Computed values

[r2SCAN meta-GGA] monoclinic PdSi3Zr (P2/m): density = 5.665 g/cm³, mean distance to the nearest neighbour = 2.420 Å, lattice constant a = 4.104 Å, lattice constant b = 3.806 Å, lattice constant c = 10.74 Å, β of the conventional cell = 99.95 °
[DFT (PBEsol)] MnCo3Pd2Ni2 (P-4m2): density = 9.824 g/cm³, mean distance to the nearest neighbour = 2.519 Å, lattice constant a = 3.634 Å, lattice constant c = 7.194 Å, mean distance from the Pd site to its 12 nearest neighbours = 2.561 Å
[HSE06 hybrid DFT] hexagonal CsPZn (P-6m2): density = 4.428 g/cm³, mean distance to the nearest neighbour = 2.844 Å, lattice constant a = 4.129 Å, lattice constant c = 5.824 Å, mean distance from the Cs site to its 12 nearest neighbours = 3.763 Å
[DFT (PBEsol)] trigonal Hf3N6SbTa2 (P3m1): density = 12.89 g/cm³, mean distance to the nearest neighbour = 2.202 Å, lattice constant a = 3.068 Å, lattice constant c = 17.44 Å, mean distance from the Sb site to its 6 nearest neighbours = 2.723 Å
[HSE06 hybrid DFT] tetragonal Cl2IKLi2 (I-42m): density = 2.553 g/cm³, mean distance to the nearest neighbour = 2.627 Å, lattice constant a = 5.818 Å, lattice constant c = 19.28 Å, mean distance from the K site to its 8 nearest neighbours = 3.543 Å
[DFT (PBEsol)] trigonal BGaP2 (P3m1): density = 3.798 g/cm³, mean distance to the nearest neighbour = 2.095 Å, lattice constant a = 3.490 Å, lattice constant c = 11.81 Å, mean distance from the B site to its 4 nearest neighbours = 2.076 Å
[DFT (PBEsol)] hexagonal cesium dibromoiodate(I) (P6_3/mmc): density = 2.946 g/cm³, mean distance to the nearest neighbour = 2.934 Å, lattice constant a = 5.914 Å, lattice constant c = 15.61 Å, mean distance from the Cs site to its 6 nearest neighbours = 3.618 Å [measured: CsIBr2 (Pnma): density 4.25 g/cm³]
[r2SCAN meta-GGA] monoclinic AgCuGa2SeTe3 (Pc): density = 5.794 g/cm³, mean distance to the nearest neighbour = 2.522 Å, lattice constant a = 7.397 Å, lattice constant b = 8.584 Å, lattice constant c = 8.493 Å, β of the conventional cell = 124.8 °
[r2SCAN meta-GGA] trigonal N4Ru2TiV (P3m1): density = 7.654 g/cm³, mean distance to the nearest neighbour = 2.038 Å, lattice constant a = 2.857 Å, lattice constant c = 10.95 Å, mean distance from the Ti site to its 6 nearest neighbours = 2.064 Å
[DFT (PBEsol)] hexagonal AgGaU (P6_3/mmc): density = 12.30 g/cm³, mean distance to the nearest neighbour = 2.785 Å, lattice constant a = 4.804 Å, lattice constant c = 5.613 Å, mean distance from the Ag site to its 11 nearest neighbours = 2.962 Å
[r2SCAN meta-GGA] monoclinic Al2Mo5 (C2/m): density = 8.198 g/cm³, mean distance to the nearest neighbour = 2.645 Å, lattice constant a = 9.689 Å, lattice constant b = 3.192 Å, lattice constant c = 7.048 Å, β of the conventional cell = 97.31 °
[r2SCAN meta-GGA] orthorhombic PbTaW2 (Ama2): density = 17.63 g/cm³, mean distance to the nearest neighbour = 2.682 Å, lattice constant a = 5.222 Å, lattice constant b = 7.391 Å, lattice constant c = 7.378 Å, mean distance from the Pb site to its 12 nearest neighbours = 2.919 Å
[DFT (PBEsol)] trigonal C2HfZr2 (P3m1): density = 8.403 g/cm³, mean distance to the nearest neighbour = 2.247 Å, lattice constant a = 3.279 Å, lattice constant c = 16.34 Å, mean distance from the Zr site to its first shell of neighbours = 2.278 Å
[HSE06 hybrid DFT] monoclinic Al5AsP2Sb2 (Cc): density = 3.546 g/cm³, mean distance to the nearest neighbour = 2.440 Å, lattice constant a = 7.085 Å, lattice constant b = 20.43 Å, lattice constant c = 7.064 Å, β of the conventional cell = 109.3 °
[r2SCAN meta-GGA] Cd2Mg5S4Se3 (R3m): density = 3.396 g/cm³, mean distance to the nearest neighbour = 2.490 Å, lattice constant a = 4.126 Å, lattice constant c = 70.78 Å, mean distance from the Mg site to its 4 nearest neighbours = 2.502 Å
[r2SCAN meta-GGA] hexagonal AuBiInNi3 (P-6m2): density = 11.67 g/cm³, mean distance to the nearest neighbour = 2.580 Å, lattice constant a = 4.580 Å, lattice constant c = 5.458 Å, mean distance from the Au site to its 11 nearest neighbours = 2.876 Å
[r2SCAN meta-GGA] tetragonal Br5Cs2NaNbO (I4mm) (remark: doubtful): density = 4.247 g/cm³
[r2SCAN meta-GGA] triclinic BaNa2S3SeSi (P1): density = 3.220 g/cm³, mean distance to the nearest neighbour = 2.430 Å, lattice constant a = 6.227 Å, lattice constant b = 6.231 Å, lattice constant c = 6.502 Å, mean distance from the Na site to its 5 nearest neighbours = 2.933 Å
[r2SCAN meta-GGA] tetragonal AgAuSn4 (P4/mmm): density = 8.466 g/cm³, mean distance to the nearest neighbour = 2.911 Å, lattice constant a = 4.753 Å, lattice constant c = 6.769 Å, shortest distance from Au to another atom = 2.908 Å
[r2SCAN meta-GGA] tetragonal As2Ga3LiSe2 (P-4m2): density = 4.730 g/cm³, mean distance to the nearest neighbour = 2.453 Å, lattice constant a = 3.980 Å, lattice constant c = 11.61 Å, mean distance from the Li site to its 4 nearest neighbours = 2.521 Å
[r2SCAN meta-GGA] monoclinic B4Fe3Mn (C2/c): density = 6.751 g/cm³, mean distance to the nearest neighbour = 1.967 Å, lattice constant a = 5.854 Å, lattice constant b = 15.23 Å, lattice constant c = 4.141 Å, β of the conventional cell = 134.9 °
[r2SCAN+D3(BJ)] 2H-niobium(IV) sulfide (remark: doubtful: a label or description may not fit the structure that was computed): density = 4.457 g/cm³, lattice constant c = 12.18 Å [measured: density 4.41 g/cm³ (hexagonal), a = 3.324, c = 11.96 Å (hexagonal P63/mmc)]
[r2SCAN+D3(BJ)] trigonal Se6Sn2Zr (P-31c): density = 5.591 g/cm³, mean distance to the nearest neighbour = 2.710 Å, lattice constant a = 6.633 Å, lattice constant c = 12.51 Å, mean distance from the Se site to its 3 nearest neighbours = 2.714 Å
[HSE06 hybrid DFT] orthorhombic AgCdCuSe2SiTe2 (Ama2): density = 5.572 g/cm³, mean distance to the nearest neighbour = 2.478 Å, lattice constant a = 8.441 Å, lattice constant b = 8.665 Å, lattice constant c = 11.82 Å
[r2SCAN meta-GGA] tetragonal Te4TiZn2 (I-42m): density = 5.168 g/cm³, mean distance to the nearest neighbour = 2.635 Å, lattice constant a = 6.095 Å, lattice constant c = 11.92 Å, mean distance from the Ti site to its 4 nearest neighbours = 2.625 Å
[r2SCAN meta-GGA] hexagonal Co2MoRh3 (P-6m2): density = 10.85 g/cm³, mean distance to the nearest neighbour = 2.599 Å, lattice constant a = 2.704 Å, lattice constant c = 12.63 Å, mean distance from the Rh site to its 12 nearest neighbours = 2.662 Å
[r2SCAN meta-GGA] Hf2Ti2Ge3 (C2/m): density = 8.998 g/cm³, mean distance to the nearest neighbour = 2.652 Å, lattice constant a = 10.18 Å, lattice constant b = 3.732 Å, lattice constant c = 6.924 Å, β of the conventional cell = 109.8 °
[r2SCAN meta-GGA] cubic perovskite O3SrTa: density = 8.021 g/cm³, mean distance to the nearest neighbour = 2.183 Å, lattice constant a = 4.032 Å, mean distance from the Ta site to its 6 nearest neighbours = 2.016 Å [measured: O3SrTa (Pm-3m): a = 4.05 Å (film, 74 nm, FFT of cross-sectional TEM image)]
[r2SCAN+rVV10] TiZr2Se3Te3 (P3m1): density = 5.826 g/cm³, mean distance to the nearest neighbour = 2.747 Å, lattice constant a = 3.803 Å, lattice constant c = 19.34 Å, mean distance from the Ti site to its 6 nearest neighbours = 2.614 Å
[DFT (PBEsol)] trigonal I6MgNaSc (P312): density = 4.363 g/cm³, mean distance to the nearest neighbour = 2.907 Å, lattice constant a = 7.328 Å, lattice constant c = 6.987 Å, mean distance from the Sc site to its 6 nearest neighbours = 2.866 Å
[r2SCAN meta-GGA] tetragonal Ba3Bi2N7 (I4/mmm): density = 7.131 g/cm³, mean distance to the nearest neighbour = 2.335 Å, lattice constant a = 4.398 Å, lattice constant c = 22.34 Å, mean distance from the N site to its first shell of neighbours = 2.193 Å
[r2SCAN meta-GGA] tetragonal LaNaNb2O6 (P4/mmm): density = 5.703 g/cm³, mean distance to the nearest neighbour = 2.159 Å, lattice constant a = 4.024 Å, lattice constant c = 7.979 Å, mean distance from the Nb site to its 6 nearest neighbours = 2.010 Å